VOCl (Pmmn) was studied in r2SCAN+D4, where its spin moment of V equals 1.48 μB. When it is measured, the ordered moment is 1.3 μB (for V, 2 K, neutron powder diffraction).

orthorhombic neodymium gallate was studied in r2SCAN+rVV10, where its longitudinal speed of sound equals 6.44 km/s, its transverse speed of sound equals 3.48 km/s and its Debye temperature equals 511 K. In the lab, it shows a Debye temperature of 514.2 K (77 K, from elastic constants, ultrasonic elastic constants).

MnSiO3 (P21/c) was studied in BEEF-vdW, where its lattice constant a equals 9.667 Å, its lattice constant b equals 9.524 Å, its lattice constant c equals 5.404 Å and its cell angle β equals 101.06 degrees.

Within HSE06 hybrid DFT, ZnMn$_2$O$_4$ (zinc manganite) (I4$_1$/amd, #141) is found to have a formation energy of -1.85 eV/atom. Experiment gives it a formation enthalpy of -1337 kJ/mol, or -1.9796 eV/atom (hetaerolite, 298.15 K).

Within PBE0, Mo$_2$S$_3$ (molybdenum sesquisulfide) (P2$_1$/m, #11) is found to have a net magnetic moment of 0.08 μB/atom.

Within GGA-PBEsol, Na2O2 (P-62m) is found to have a formation energy of -1.09 eV/atom. In the lab, Na2O2 (P-62m) shows a formation enthalpy of -510.9 kJ/mol (298 K).

CeIr$_2$ (Fd-3m, #227) was studied in rVV10, where its net magnetic moment equals 0.00 μB/atom.

Within PBE0, filled skutterudite CeFe4P12 (Im-3) is found to have an elastic constant C33 of 372 GPa, an elastic constant C44 of 138 GPa and an elastic constant C66 of 138 GPa.

Within r2SCAN meta-GGA, ReCl$_3$ (rhenium trichloride) (R-3m, #166) is found to have a volume of 27.7 Å³/atom. In experiments on it, the volume is 26.13 Å³/atom (diffraction).

Within vdW-DF3-opt2, K$_2$EuGeSe$_5$ (P2$_1$/c, #14) is found to have a formation energy of -1.06 eV/atom.

Within r2SCAN+D3, γ′-trinickel aluminide is found to have a longitudinal speed of sound of 6.72 km/s, a transverse speed of sound of 3.69 km/s and a Debye temperature of 544 K. Measurements on it find a Debye temperature of 467 K (Cu3Au type, calorimetric, from fit over 10 to 15 K, heat capacity).

Within r2SCANh, alpha-lithium zinc phosphate is found to have a calculated least direct gap of 6.02 eV.

Ca$_2$Mg$_5$Si$_8$O$_{22}$(OH)$_2$ (C2/m, #12) was studied in BLYP, where its formation energy equals -2.85 eV/atom. As measured, Ca2Mg5Si8O22(OH)2 (C2/m) has a formation enthalpy of -12303 kJ/mol (tremolite, 298.15 K).

MgIn$_2$S$_4$ (magnesium indium sulfide) (Imma, #74) (at the r2SCAN geometry) was studied in G0W0 from r2SCAN, where its calculated least direct gap equals 2.29 eV.

YGa (Cmcm, #63) was studied in vdW-DF2, where its lattice constant a equals 4.446 Å, its lattice constant b equals 11.075 Å and its lattice constant c equals 4.145 Å. Experimentally, it has a = 4.302, b = 10.86, c = 4.073 Å (diffraction, on the paper's own axes).

Within r2SCAN meta-GGA, K2AgIn3Se6 (C2/c) is found to have a calculated least direct gap of 1.57 eV.

Within rVV10, C40 VSi2 (P6422) is found to have a spin moment of V of 0.00 μB.

Within DFT-LDA, CsCl-type LaMg is found to have a formation energy of -0.08 eV/atom. In experiments on LaMg (Pm-3m), the formation enthalpy is -24.3 kJ/mol (298 K).

Within r2SCAN+rVV10, cubic lead fluoride is found to have a longitudinal speed of sound of 3.78 km/s, a transverse speed of sound of 1.76 km/s and a Debye temperature of 229 K. Experiment gives it a longitudinal speed of sound of 3.431 km/s (fluorite, single crystal, 300 K, Hill average of single-crystal constants, ultrasonic pulse), a transverse speed of sound of 1.7 km/s (fluorite, 298 K, Hill average of single-crystal elastic constants, resonance) and a Debye temperature of 218.8 K (fluorite, 298 K, from elastic constants, from room-temperature elastic constants, Hill average, resonance).

ilmenite NaBiO3 (R-3) was studied in MS2, where its lattice constant a equals 5.586 Å and its lattice constant c equals 15.923 Å. Experiment gives it a = 5.56, c = 16.02 Å (diffraction).

LiF (lithium fluoride) was studied in AM05, where its elastic constant C33 equals 114 GPa, its elastic constant C44 equals 60.3 GPa and its elastic constant C66 equals 60.3 GPa. Measurements on it find a C44 of 62.8 GPa (single crystal, 300 K, adiabatic).

KAg$_2$PS$_4$ (I-42m, #121) (at the r2SCAN geometry) was studied in HISS, where its calculated band gap equals 2.84 eV. In the lab, it shows an optical gap of 2.92 eV (at an unstated temperature, from a Tauc plot).

B1 yttrium nitride was studied in MACE-MPA-0 (a learned potential that was trained on PBE), at its own relaxed structure and not DFT's, where its volume equals 14.8 Å³/atom. In experiments on it, the volume is 14.50 Å³/atom (diffraction).

Within AM05, AlB2-type ScB2 (P6/mmm) is found to have an elastic constant C33 of 387 GPa, an elastic constant C44 of 198 GPa and an elastic constant C66 of 234 GPa.